Calculated properties

Si2ON2 (Cmc21, #36) was studied in PBE, where its volume equals 12 Å^3/atom. Experiment gives it a volume of 11.70 Å³/atom (diffraction). BaCuF4 (Cmc21) was studied in r²SCAN, where its mass density equals 5.34 g/cm³, its decomposition energy (negative if stable) equals 0 meV/atom and its E_coh per atom equals 4.61 eV atom⁻¹. DyRh3B2 (P6/mmm, #191) was studied in PBE, where its mass density equals 10.30 g/cm³, its decomposition energy (negative if stable) equals -5 meV/atom and its electronic density of states at the Fermi level N(EF) equals 0.37 per eV per atom. Within LDA against the same mixture relaxed again, Lu3Ni2TaO9 (P212121) (compare: mixture) is found to have a LDA decomposition energy (compound minus competing-phase mixture) of 28 meV/atom. Within r2SCAN+rVV10, Na2BiAs (P21/c) is found to have a formation enthalpy of -0.4 eV atom⁻¹. Within r2SCAN+rVV10, Tl4Ge3Te8 (C2, #5) is found to have a formation enthalpy of -0.2 eV atom⁻¹. Within LDA, YPd2Bi (Fm-3m, #225) (compare: mixture) is found to have a DFT-LDA bandgap Eg of 0.00 eV. Within r²SCAN, Lu2O3 (R-3, #148) is found to have a net magnetic moment μ of 0.0 μB/atom.